Computed values

PBEsol+D3(BJ) gives Br3Li6N (I4/m) an E_form of -1.37 eV per atom.
LDA gives CGe7 (Amm2) an E_form of 0.42 eV per atom.
GFN1-xTB (tight binding) gives Al2AsGa4P5 (Cm) (+1% biaxial strain in the (001) plane) a cell volume per atom of 22.5 Å3/atom.
LAK gives Gd2O2Sb (I4/mmm) a net magnetic moment μ of 2.81 μ_B/atom.
HSE06 predicts that Hg3Pb3Se8Zn2 (Cmm2) has a calculated lowest direct bandgap of 1.409 eV.
SevenNet-l3i5 (machine-learned potential) predicts that BMg6Si2 (P-62m) has a B_0 of 61 GPa.
SevenNet-0 (machine-learned potential) predicts that Re2W (Fmmm) has an E_form of 0.02 eV per atom.
PET-OMat-S (machine-learned potential) gives PbSe2Sn (R-3m) (+3.6% uniaxial strain along [11-20]) a total energy per atom referenced to zero strain of 4.704 meV atom⁻¹ and an applied uniaxial stress (σ > 0 for tension) of 1.491 GPa.
PBE predicts that ordered CuIn0.5Al0.5O2 (P-3m1) has a theoretical density of 5.654 g/cm3, a ⟨d_NN⟩ of 1.920 Å, an a-axis lattice constant of 3.111 Å, a lattice parameter c of 11.67 Å and an average distance from the In site to its 6 nearest neighbors of 2.156 Å.
SevenNet-l3i5 (machine-learned potential) predicts that LaO2S2Ta (R-3m) has a single-crystal elastic constant C44 of 49.67 GPa, a ν (Hill average) of 0.363, a polycrystalline longitudinal sound velocity of 5.309 km s⁻¹, a polycrystalline transverse sound velocity of 2.463 km s⁻¹ and a Debye temperature derived from elastic moduli of 315.7 K.
PBE gives C2NbSi (R3m) a density of states within about 0.2 eV of the Fermi energy of 0.471 states/eV per atom and an avg. Fermi velocity v_F of 3.290 10⁵ m/s.
SCAN gives ordered AlAs0.25Sb0.75 (I-42m) an E_form of -0.29 eV per atom.
PBEsol predicts that N5Ta3V2 (Amm2) has a density of states within about 0.2 eV of the Fermi energy of 0.108 states/eV per atom.
PBEsol predicts that hexagonal LiO (-1.5% biaxial strain in the (0001) plane) has an a-axis lattice constant of 3.079 Å, a lattice parameter c of 7.578 Å, a theoretical density of 2.449 g/cm3, a ⟨d_NN⟩ of 1.776 Å, a shortest O–X distance (X in the first shell) of 1.531 Å and a longest O bond length in the first coordination shell of 1.531 Å. When unstrained LiO (P63/mmc) is measured, a = 3.142, c = 7.65 Å (experimental geometry quoted from Föppl) and the density is 2.3 g/cm³.
MACE-MPA-0 (machine-learned potential) predicts that PtHg (P4/mmm) has a cell volume per atom of 18.1 Å3/atom. When it is measured, the volume is 16.88 Å³/atom (diffraction).
PET-OMat-S+D3(BJ) (machine-learned potential) predicts that Mo2SSe2Te (Pm) (-2% uniaxial strain along [010]) has a cell volume per atom of 20.0 Å3/atom.
LDA gives Ruddlesden-Popper HfO4Sr2 a calculated lowest direct bandgap of 3.669 eV.
PBE gives GaN5Sc2Y2 (C2/m) an orientationally averaged effective hole mass (harmonic average) of 0.465 m₀.
r2SCAN predicts that Mo5Ti (P4/mmm) (+2% uniaxial strain along [100]) (remark: doubtful: the k-mesh, or the interpolation on it, may be too coarse) has a density of states within about 0.2 eV of the Fermi energy of 0.494 states/eV per atom.
rev-vdW-DF2 predicts that ordered Pb3P0.5As1.5 (R-3m) (+1.5% biaxial strain in the (0001) plane) has a total energy per atom referenced to zero strain of 1.627 meV atom⁻¹ and a mean biaxial stress (tension positive) of 0.506 GPa.
PBE gives AgAlCu2 (R-3m) (at 8 GPa) a volume change of -5.522 %.
PET-MAD-S 1.6 (machine-learned potential) predicts that w-AlN (-1.6% uniaxial strain along [11-20]) has a total energy per atom referenced to zero strain of 2.747 meV atom⁻¹ and an applied uniaxial stress (σ > 0 for tension) of -5.437 GPa.
PBEsol predicts that GaN (P63/mmc) has a theoretical density of 7.220 g/cm3, a ⟨d_NN⟩ of 2.128 Å, an a-axis lattice constant of 2.970 Å, a lattice parameter c of 5.043 Å and a shortest interatomic distance involving Ga of 2.128 Å. Measurements on GaN (hexagonal, P63mc) find a density of 6.1 g/cm³ (293 K).
PBE gives Co5Ir (Amm2) (+1% biaxial strain in the (100) plane) an a-axis lattice constant of 4.070 Å, a unit-cell parameter b of 2.603 Å, a lattice parameter c of 13.29 Å, a theoretical density of 11.49 g/cm3, a ⟨d_NN⟩ of 2.504 Å and a shortest Co–X distance (X in the first shell) of 2.479 Å.
PBE predicts that Hf2O10Sn3 (Cmmm) has a theoretical density of 7.598 g/cm3, a ⟨d_NN⟩ of 2.093 Å, an a-axis lattice constant of 6.858 Å, a unit-cell parameter b of 6.880 Å, a lattice parameter c of 16.18 Å and an average distance from the Hf site to its 6 nearest neighbors of 2.100 Å.
PET-OMat-S (machine-learned potential) predicts that HgSe3Sn2 (P-3m1) has a B_0 of 36 GPa.
r2SCAN gives ThRu3Si2 (P6/mmm) (+2% biaxial strain in the (11-20) plane) (remark: doubtful) a total energy per atom referenced to zero strain of 15.52 meV atom⁻¹.
PBE0@PBE gives WMoSe4 (P-6m2) (-1.6% biaxial strain in the (0001) plane) a calculated lowest direct bandgap of 2.842 eV. In experiments on unstrained WMoSe4 (alloy, P63/mmc), the smallest direct gap is 1.56 eV (optical absorption at room temperature).
PBE+D3(BJ) predicts that ordered NbSe1.5Te0.5 (P3m1) has a cell volume per atom of 22.3 Å3/atom.
PBE gives GeO4Te (Cmmm) (at 10 GPa) an average electron effective mass of 0.85 m₀.
PBEsol predicts that Au5Rb (P6/mmm) has a cell volume per atom of 21.3 Å3/atom. Experiment gives it a volume of 21.30 Å³/atom (diffraction).
r2SCAN gives GaO6ScY2 (R3) a cell volume per atom of 12.6 Å3/atom.